According to LDA, a sheet of PdPtCl$_{4}$ (Pc) (1 ML) (remark: doubtful: it includes the strain energy of another functional's geometry) has a cleavage energy of 0.4 J/m^2.

At the rev-vdW-DF2 level, Ga$_{2}$AlNAs$_{2}$ (I-4m2) shows an atomic volume of 19 Å³ per atom.

At the LDA level, a sheet of ordered InSe$_{0.5}$S$_{0.5}$ (P3m1) (thickness of 3 layers) (remark: doubtful) shows a VBM depth below vacuum of 6.0 eV.

According to SevenNet-0 (machine-learned potential), a (100)-oriented surface of Sr$_{2}$ZrTiO$_{6}$ (I4/m) (11.2 Å thick film) has a surface energy of 0.9 J/m^2.

In the lab, bulk MgO (Fm-3m) shows a band gap of 7.8 eV. At the PBEsol+D3(BJ) level, a (110)-oriented surface of magnesium oxide (MgO) (4.5 Å thick film) shows a calculated band gap E$_{g}$ of 1.2 eV.

According to LDA, a (11-20)-oriented surface of ordered Al$_{0.5}$In$_{0.5}$N (R-3m) (6.1 Å thick film) has a ⟨d$_{NN}$⟩ of 1.964 angstrom, a vertical distance between the film's topmost and bottommost nuclei of 4.931 angstrom and a minimum distance between any two atoms of 1.887 angstrom.

At the HSE06@PBE level, a (100)-oriented surface of CsCNS (Pnma) (12.3 Å thick film) shows a calculated direct band gap of 5.169 eV.

At the LDA level, the (001) surface of BaCO3 (Pnma) (4.4 Å film) shows a calculated direct band gap of 3.701 eV.

At the PBE level, a neutral Ge monovacancy ($\mathrm{V_{Ge}}$) (site 1 of 2) in SiGe$_{2}$N$_{4}$ (P2$_{1}$/m) (28-atom supercell, elemental reference states) (remark: doubtful: it includes the strain energy of another functional's geometry) shows a formation energy E$_{f}$ of 8.2 eV.

According to r²SCAN, TaNb (Pm-3m) has a N(E) within ~0.4 eV of E$_{F}$ of 1.314 states/eV per atom.

According to PBE, PtCo2NiAl4 (P4/mmm) has a N(E) within ~0.4 eV of E$_{F}$ of 0.487 states/eV per atom and a ΔH$_{mix}$ relative to PtNi$_{3}$Al$_{4}$ (P4/mmm) and PtCo$_{3}$Al$_{4}$ (P4/mmm) of 3.938 meV/atom.

According to PET-OMat-S (machine-learned potential), HgBa$_{2}$CoO$_{4}$ (P4/mmm) has an atomic volume of 19 Å³ per atom.

At the PBE level, PdBiSb (P-1) shows a length of lattice vector a of 4.230 angstrom, a b of 5.587 angstrom, a cell parameter along the c axis of 6.804 angstrom, a mass density of 9.719 g/cm³, a ⟨d$_{NN}$⟩ of 2.806 angstrom and a minimum distance between any two atoms of 2.761 angstrom.

According to PBE, a sheet of HfZrSnSe$_{6}$ has a calculated band gap E$_{g}$ of 0.4 eV.

At the PBE level, a (11-20)-oriented surface of PbSnSeTe (R3m) (8.9 Å thick film) shows a surface energy of 0.2 J/m^2.

According to PBE, a neutral F monovacancy ($\mathrm{V_{F}}$) in hieratite (potassium hexafluorosilicate) (36-atom supercell, elemental reference states) has a formation energy E$_{f}$ of 6.1 eV.

According to PBEsol, neutral Co on the Al site ($\mathrm{Co_{Al}}$) in B2 cobalt aluminide (cell size N$_{atoms}$ = 32) has a N(E) within ~0.4 eV of E$_{F}$ of 0.591 states/eV per atom, a spin polarisation near the Fermi level of -13.60 %, a net spin magnetization integrated over the cell of 2.857 Bohr magnetons and a largest single-site spin moment (m$_{max}$) of 1.508 Bohr magnetons.

According to r²SCAN, Cs3BiSbBr9 (P3m1) has an effective mass of electrons of 0.38 m_e.

At the PBE level, an Ag dopant on a Mg site ($\mathrm{Ag_{Mg}}$) (next to 2 P and 2 Se) in Mg$_{4}$P$_{2}$Se (P4/mmm) (on 1 of 16 sublattice sites) shows a length of lattice vector a of 5.387 angstrom, a cell parameter along the c axis of 5.278 angstrom, a doped-site bond distance d$_{avg}$, averaged over the 4 nearest neighbours of 2.741 angstrom and a change in average atomic volume of 0.831 %.

According to LDA, a (101)-oriented surface of FeMn (P4/mmm) (15.8 Å thick film) (remark: doubtful) has a workfunction of 5.4 eV.

At the r²SCAN level, a (10-11) film of lithium niobate (LiNbO$_{3}$) (thickness: approx. 9 Å) shows an electron affinity χ of 3.5 eV.

According to PBEsol, Si$_{2}$GeO$_{6}$ (C222) (remark: doubtful: the cell and its end members may not have kept one structure) has a ΔH$_{mix}$ relative to SiO$_{2}$ (P6222) and GeO$_{2}$ (P6222) of 3.099 meV/atom.

According to PBEsol, a Ga dopant on a Fe site ($\mathrm{Ga_{Fe}}$) in a sheet of iron(II) iodide (FeI$_{2}$) (25% Ga-doped, at an in-plane biaxial strain of +0.5%) (remark: not the ground state) has a workfunction of 4.8 eV.

According to LDA, a Cd dopant on a Na site ($\mathrm{Cd_{Na}}$) in NaScO$_{2}$ (R-3m) ((0001)-oriented, in-plane biaxial strain of +4.5%, 1 of 7 sites doped) (remark: doubtful) has a net spin magnetization integrated over the cell of 0.408 Bohr magnetons and a largest single-site spin moment (m$_{max}$) of 0.240 Bohr magnetons.